hafnium oxide HfO2 (P42/nmc, no. 137) by WC → calculated smallest direct gap 4.673 eV; vs experiment: HfO2 (phase not stated): smallest direct gap = 5.9 eV
MgTa2O6 (P42/mnm) by HSE06@PBE → calculated smallest direct gap 4.711 eV; vs experiment: optical gap = 4.28 eV (at an unstated temperature, from the absorption edge in transmission, on a single crystal)
ordered Mg0.25Zn0.75O(11-20) (P3m1, no. 156), 4.9 Å film by GGA-PBEsol → calculated smallest direct gap 1.882 eV; vs experiment: Mg0.25Zn0.75O (alloy, P63mc): band gap = 3.83 eV (film, optical absorption)
BN (P-6m2, no. 187), two-dimensional structure, 2 layers by PBE0@PBE → calculated smallest direct gap 6.659 eV; vs experiment: BN (hexagonal (h-BN), P63/mmc): smallest direct gap = 6.45 eV (film, doped, 300 K, photocurrent excitation spectroscopy)
In4AlSb5 (Imm2), (100) surface, 4.6 Å film by GGA-PBE → calculated smallest direct gap 1.315 eV
cesium cadmium fluoride Cs2CdF4 (I4/mmm, no. 139), (001) surface, 14.9 Å film by HSE → calculated smallest direct gap 6.523 eV
ordered CsCl0.5Br0.5(10-10) (R-3m, no. 166), 8.9 Å film by HSE06@PBE → calculated smallest direct gap 4.332 eV
MgO (Fm-3m), (001) surface, 8.4 Å film by PW91 → calculated smallest direct gap 3.497 eV; vs experiment: bulk MgO (Fm-3m): band gap = 8.0 eV (probably optical gap)
ordered GaTe0.5Se0.5 (P-3m1, no. 164), two-dimensional structure, 3 layers by HSE06@PBE → calculated smallest direct gap 1.468 eV; vs experiment: GaTe0.5Se0.5 (alloy, monoclinic, C2/m): band gap = 1.8 eV (nanostructure, photoluminescence)
antifluorite Mg2Ge(311), 17.3 Å film by HSEsol → calculated smallest direct gap 0.346 eV; vs experiment: bulk Mg2Ge (antifluorite, Fm-3m): smallest direct gap = 1.64 eV (E0 transition at k = 0, tentative assignment, electroreflectance)
SnSSe (P-3m1, no. 164) by LDA (VWN) → calculated smallest direct gap 0.951 eV
wurtzite CdS (P63mc), (11-20) surface, 12.6 Å film by HSE06@PBE → calculated smallest direct gap 2.465 eV; vs experiment: bulk CdS (hexagonal, P63mc): band gap = 2.42 eV
AlInB2Sb4(010) (Cm, no. 8), 8.1 Å film by GGA-PBEsol → calculated smallest direct gap 0.400 eV
Na3PS4 (I-43m) by DFT-LDA → calculated smallest direct gap 1.956 eV; vs experiment: Na3PS4 (P-421c): band gap = 4.05 eV (powder, UV-vis diffuse reflectance)
zirconium tin sulfide ZrSnS4 (Imma, no. 74) by GGA-PBEsol → calculated smallest direct gap 0.318 eV
zirconium molybdenum oxide ZrMo2O8 (P-3m1, no. 164) by PBE0@PBE → calculated smallest direct gap 5.690 eV
CdSb-type ZnSb(001), 4.0 Å film by HSE06@PBE → calculated smallest direct gap 1.615 eV
titanium ruthenium telluride TiRuTe (F-43m, no. 216), (110) surface, 10.7 Å film by HSE → calculated smallest direct gap 0.880 eV
In3PAsSb(010) (Imm2, no. 44), 8.9 Å film by HSE → calculated smallest direct gap 1.274 eV
PbSnSSe (R3m), (11-20) surface, 6.3 Å film by HSE06@PBE → calculated smallest direct gap 1.068 eV
MoW2S4Se2 (Cm, no. 8), two-dimensional structure, 2 layers by HSE06@PBE → calculated smallest direct gap 2.114 eV
GeSi5(100) (Imm2, no. 44), 7.8 Å film, hydrogen-capped by GGA-PBE → calculated smallest direct gap 1.210 eV
scandium tantalum oxide ScTaO4 (I-4m2, no. 119), (100) surface, 5.9 Å film by HSE → calculated smallest direct gap 3.738 eV
Sr2OS (R-3m, no. 166) by GGA-PBE → calculated smallest direct gap 2.890 eV